Task: estimate the PBEsol result for the (101) surface plane of Ag4PdCa5 in P4/mmm (3.5 Å film).
Answer: density of states within about 0.2 eV of the Fermi level 0.751 states/eV per atom

Q: What does TM give for Zr4Mg3 in P63/m?
A: The density of states within about 0.4 eV of the Fermi level is 0.878 states/eV per atom.

Q: What does PBEsol give for the (010) surface plane of VZr2N3 in Immm (6.7 Å film)?
A: The surface energy is 1.42 J/m².

Task: estimate the WC result for a neutral Si antisite on the Ti site in TiSiO4 in F-43m (24-atom cell).
Answer: calculated widest gap near the Fermi level 3.706 eV and calculated gap between filled and empty levels 3.706 eV

Q: What does HSE06 give for ScPO4 in Cmcm?
A: The calculated band gap is 5.43 eV.
Experiment gives ScPO4 (I41/amd) an optical gap of 7.0 eV (single crystal, excitonic).

Task: estimate the r²SCAN result for the (001) surface plane of Ba2Se3 in P-1 (19.5 Å film).
Answer: ionization potential 4.22 eV

Task: estimate the Stillinger-Weber (force field) result for Zn3Hg3Se4Te2 in Cm.
Answer: bulk modulus 59 GPa

Task: estimate the r2SCAN+rVV10 result for the (001) surface plane of LuB12 in Fm-3m (3.7 Å film).
Answer: surface energy 4.02 J/m²

Q: What does PBEsol give for Al3Cu7Pd2 in Imm2?
A: The energy of formation is -0.34 eV per atom.

Task: estimate the PET-OMat-S (machine-learned potential) result for Zn2Sn4Pb2SeS7 in P1.
Answer: shear modulus (Hill average) 13.78 GPa, Young's modulus (Hill average) 34.29 GPa, highest zone-centre vibration of the computed cell 296.7 cm⁻¹, energy of mixing from PbSn2ZnS4 and PbSn2ZnSe4 in the Cm structure -0.554 meV/atom, Poisson's ratio (Hill average) 0.244 and longitudinal speed of sound in a polycrystal 2.807 km/s

Task: estimate the r²SCAN result for Cd incorporated on the Zn sublattice in ZnRh4Ge2 in P4/mmm (1 in 4).
Answer: substitution energy 1.51 eV

Q: What does PBEsol give for Ta incorporated on the Zr sublattice (site 2 of 2) in Zr3Y4O12 in P-1 (1 in 6)?
A: The substitution energy is 3.12 eV.